DFT results

Formula & Space group & System & lab value & Theory & Result \\
\hline
Zn$_{6}$WO$_{8}$ & Fm$\bar{3}$m & at 6 GPa & - & DFT (LDA) & lattice constant a 8.440 Å; theoretical density 7.779 g/cm3; mean distance to the closest neighbouring atom 2.051 Å; minimum first-shell coordination distance d$_{min}$ of Zn 2.110 Å; maximum distance from Zn to its first-shell neighbors 2.114 Å; change in cell volume -3.932 % \\
Zr3CN & R-3 & -0.8% uniaxial strain along [0001] & - & DFT (r2SCAN) & lattice constant a 5.708 Å; c 15.84 Å; theoretical density 6.679 g/cm3; mean distance to the closest neighbouring atom 2.285 Å; minimum first-shell coordination distance d$_{min}$ of N 2.283 Å; maximum distance from N to its first-shell neighbors 2.323 Å \\
V2H & C222 & -1.6% biaxial strain in the (100) plane & - & DFT (r2SCAN) & lattice constant a 3.123 Å; b 4.283 Å; c 4.287 Å; theoretical density 5.959 g/cm3; mean distance to the closest neighbouring atom 1.760 Å; minimum first-shell coordination distance d$_{min}$ of V 1.760 Å \\
Ba$_{2}$ZrPbO$_{6}$ & I4/m & - & - & DFT-PBEsol & lattice constant a 5.942 Å; c 8.495 Å; theoretical density 7.408 g/cm3; mean distance to the closest neighbouring atom 2.228 Å \\
Au$_{5}$Sn & R32 & under uniaxial strain of +2% in the [11$\bar{2}$0] direction & unstrained Au5Sn (ζ', hcp, R32): density = 17.08 g/cm³; unstrained Au5Sn (R32): a = 5.092, c = 14.333 Å (diffraction) & DFT-PBE & lattice constant a 5.172 Å; c 14.51 Å; theoretical density 16.10 g/cm3; mean distance to the closest neighbouring atom 2.930 Å; minimum first-shell coordination distance d$_{min}$ of Sn 2.961 Å; maximum distance from Sn to its first-shell neighbors 3.053 Å \\
MgGeN$_{2}$ & P3m1 & +3% (0001) biaxial strain & unstrained MgGeN2 (Pna21): density = 4.41 g/cm³ (X-ray density, X-ray powder diffraction) & DFT-PBEsol & lattice constant a 3.305 Å; c 5.289 Å; theoretical density 4.146 g/cm3; mean distance to the closest neighbouring atom 1.898 Å; minimum first-shell coordination distance d$_{min}$ of Ge 1.768 Å; maximum distance from Ge to its first-shell neighbors 1.768 Å \\
Na2ZnV2O7 & P-421m & - & a = 8.271 Å (X-ray and neutron powder diffraction) & PBE+U & lattice constant a 8.408 Å; c 5.209 Å \\
ordered ZnSn$_{0.5}$Ge$_{0.5}$O$_{3}$ & R3 & - & - & DFT (r2SCAN) & lattice constant a 5.158 Å; c 13.89 Å; theoretical density 6.509 g/cm3; mean distance to the closest neighbouring atom 1.947 Å; minimum first-shell coordination distance d$_{min}$ of Sn 2.034 Å; maximum distance from Sn to its first-shell neighbors 2.104 Å \\
ordered LaGa$_{0.5}$Al$_{0.5}$O$_{3}$ & C2/m & +1% (001) biaxial strain & - & DFT (LDA) & lattice constant a 9.386 Å; b 5.413 Å; c 5.403 Å; theoretical density 7.032 g/cm3; mean distance to the closest neighbouring atom 2.000 Å; minimum first-shell coordination distance d$_{min}$ of Al 1.890 Å \\
Na$_{3}$ClI$_{2}$ & P$\bar{3}$m1 & +1.5% (0001) biaxial strain & - & DFT-PBE & lattice constant a 4.486 Å; c 10.71 Å; theoretical density 3.189 g/cm3; mean distance to the closest neighbouring atom 3.111 Å; minimum first-shell coordination distance d$_{min}$ of I 3.225 Å; maximum distance from I to its first-shell neighbors 3.225 Å \\
TaSbCl & P3m1 & - & - & PBE+D3(BJ) & lattice constant a 3.149 Å; c 7.494 Å; theoretical density 8.726 g/cm3; mean distance to the closest neighbouring atom 2.671 Å; minimum first-shell coordination distance d$_{min}$ of Sb 2.961 Å; maximum distance from Sb to its first-shell neighbors 3.149 Å \\
CdSn2ZnO4 & Pmm2 & - & - & r²SCAN+D3(BJ) & lattice constant a 5.456 Å; b 5.511 Å; c 4.456 Å; theoretical density 5.940 g/cm3; mean distance to the closest neighbouring atom 2.079 Å; minimum first-shell coordination distance d$_{min}$ of Sn 2.180 Å \\
Ba$_{2}$BiTaO$_{6}$ & P4/mmm & at 4 GPa & - & DFT (LDA) & lattice constant a 4.206 Å; c 8.436 Å; theoretical density 8.464 g/cm3; mean distance to the closest neighbouring atom 2.219 Å; minimum first-shell coordination distance d$_{min}$ of O 1.911 Å; maximum distance from O to its first-shell neighbors 2.103 Å \\
CaF2-type NiSi$_{2}$ & - & +1% (111) biaxial strain & unstrained NiSi2 (cubic, Fm-3m): density = 4.83 g/cm³ (298 K); unstrained NiSi2 (fluorite, Fm-3m): a = 5.395 Å & DFT-PBE & lattice constant a 5.465 Å; theoretical density 4.676 g/cm3; mean distance to the closest neighbouring atom 2.352 Å; minimum first-shell coordination distance d$_{min}$ of Ni 2.352 Å; maximum distance from Ni to its first-shell neighbors 2.371 Å; strain component in the direction normal to (111) -0.839 % \\
β-SnSe & - & under uniaxial strain of -0.8% in the [001] direction & unstrained SnSe (orthorhombic, Pnma): density = 6.18 g/cm³ & rev-vdW-DF2 & lattice constant a 4.281 Å; b 11.76 Å; c 4.239 Å; theoretical density 6.150 g/cm3; mean distance to the closest neighbouring atom 2.742 Å; minimum first-shell coordination distance d$_{min}$ of Sn 2.742 Å \\
Na2ReMoO6 & R-3 & - & - & DFT-PBE & lattice constant a 5.490 Å; c 13.46 Å; theoretical density 6.015 g/cm3; mean distance to the closest neighbouring atom 2.080 Å; minimum first-shell coordination distance d$_{min}$ of Re 1.932 Å; maximum distance from Re to its first-shell neighbors 1.932 Å \\
Ca3Cu2NiSn3 & Imm2 & - & - & DFT-PBE & lattice constant a 4.580 Å; b 22.09 Å; c 7.883 Å \\
Rb$_{2}$CuCl$_{4}$ & Cmce & +1% (001) biaxial strain & Rb2CuCl4 (Cmce): a = 15.534, b = 7.197, c = 7.187 Å (diffraction, on the paper's own axes) & DFT-PBEsol & lattice constant a 15.72 Å; b 7.066 Å; c 6.953 Å; theoretical density 3.236 g/cm3; mean distance to the closest neighbouring atom 2.592 Å; minimum first-shell coordination distance d$_{min}$ of Rb 3.301 Å \\
Li$_{4}$PbSiP$_{4}$ & Amm2 & - & - & DFT-PBEsol & lattice constant a 10.49 Å; b 3.246 Å; c 10.82 Å; theoretical density 3.488 g/cm3; mean distance to the closest neighbouring atom 2.407 Å \\
ordered InP$_{0.5}$Sb$_{0.5}$ & R$\bar{3}$m & - & - & DFT-PBEsol & lattice constant a 3.932 Å; c 21.18 Å; theoretical density 6.717 g/cm3; mean distance to the closest neighbouring atom 2.804 Å; minimum first-shell coordination distance d$_{min}$ of P 2.725 Å; maximum distance from P to its first-shell neighbors 2.725 Å \\
o-Ni$_{4}$B$_{3}$ & - & -0.8% (010) biaxial strain & Ni4B3 (Pnma): a = 11.954, b = 2.982, c = 6.568 Å (diffraction, on the paper's own axes); unstrained Ni4B3 (o-Ni4B3, orthorhombic, Pnma): density = 7.55 g/cm³ & DFT-PBEsol & lattice constant a 11.72 Å; b 3.008 Å; c 6.440 Å; theoretical density 7.821 g/cm3; mean distance to the closest neighbouring atom 1.978 Å; minimum first-shell coordination distance d$_{min}$ of B 1.790 Å \\
AuCrTe2 & P-3m1 & +1% biaxial strain in the (11-20) plane & - & DFT-PBE & lattice constant a 4.341 Å; c 5.960 Å; theoretical density 8.706 g/cm3; mean distance to the closest neighbouring atom 2.850 Å; minimum first-shell coordination distance d$_{min}$ of Te 2.807 Å; maximum distance from Te to its first-shell neighbors 3.017 Å \\
CaAl2SnO6 & R32 & at 7.5 GPa & - & DFT-PBEsol & lattice constant a 5.154 Å; c 12.54 Å; theoretical density 5.330 g/cm3; mean distance to the closest neighbouring atom 1.915 Å; mean bond length between the Ca site and its 12 nearest neighbours 2.602 Å \\
hexagonal La$_{2}$O$_{3}$ & P$\bar{3}$m1 & -1.6% (0001) biaxial strain & unstrained La2O3 (La2O3 type (D5_2), P-3m1): a = 3.93, c = 6.11 Å; unstrained La2O3 (hexagonal, P-3m1): density = 6.48 g/cm³ (X-ray cell dimensions) & DFT-PBEsol & lattice constant a 3.848 Å; c 6.168 Å; theoretical density 6.841 g/cm3; mean distance to the closest neighbouring atom 2.398 Å; minimum first-shell coordination distance d$_{min}$ of La 2.325 Å; maximum distance from La to its first-shell neighbors 2.690 Å \\
Pt$_{6}$GeSi$_{2}$ & P$\bar{6}$2m & under uniaxial strain of -2% in the [11$\bar{2}$0] direction & - & DFT-PBEsol & lattice constant a 6.624 Å; c 3.533 Å; theoretical density 16.30 g/cm3; mean distance to the closest neighbouring atom 2.429 Å; minimum first-shell coordination distance d$_{min}$ of Pt 2.352 Å; maximum distance from Pt to its first-shell neighbors 2.889 Å \\
orthorhombic Cs₄InVP₄ & #23 & - & - & DFT-PBE & lattice constant a 6.311 Å; b 7.964 Å; c 14.33 Å; theoretical density 3.788 g/cm3; mean distance to the closest neighbouring atom 2.793 Å; minimum first-shell coordination distance d$_{min}$ of P 2.323 Å \\
Na$_{3}$Ca$_{2}$VO$_{6}$ & Fddd & - & - & PBE+U & lattice constant a 6.578 Å; b 9.383 Å; c 19.44 Å \\
AuGa$_{3}$ & Pm$\bar{3}$n & at 5 GPa & - & DFT (r2SCAN) & lattice constant a 5.106 Å; theoretical density 10.13 g/cm3; mean distance to the closest neighbouring atom 2.629 Å; minimum first-shell coordination distance d$_{min}$ of Au 2.855 Å; maximum distance from Au to its first-shell neighbors 2.855 Å; change in cell volume -5.703 % \\
Ba$_{2}$CrSbO$_{6}$ & Fm$\bar{3}$m & - & - & PBE+U & lattice constant a 8.158 Å \\
HfPtS$_{4}$ & P2/m & - & - & PBE+D3(BJ) & lattice constant a 5.634 Å; b 3.588 Å; c 5.863 Å; theoretical density 7.035 g/cm3; mean distance to the closest neighbouring atom 2.441 Å; ∠(a, c) of the conventional cell 92.27 deg \\
FeSn$_{2}$ & Fmmm & - & - & DFT-PBE & lattice constant a 5.331 Å; b 9.269 Å; c 9.290 Å; theoretical density 8.487 g/cm3; mean distance to the closest neighbouring atom 2.753 Å \\
Y$_{2}$ZnO$_{4}$ & R3m & -3% (11$\bar{2}$0) biaxial strain & - & DFT-PBE & lattice constant a 3.607 Å; c 25.93 Å; theoretical density 5.084 g/cm3; mean distance to the closest neighbouring atom 2.096 Å; minimum first-shell coordination distance d$_{min}$ of Y 2.120 Å; maximum distance from Y to its first-shell neighbors 2.437 Å \\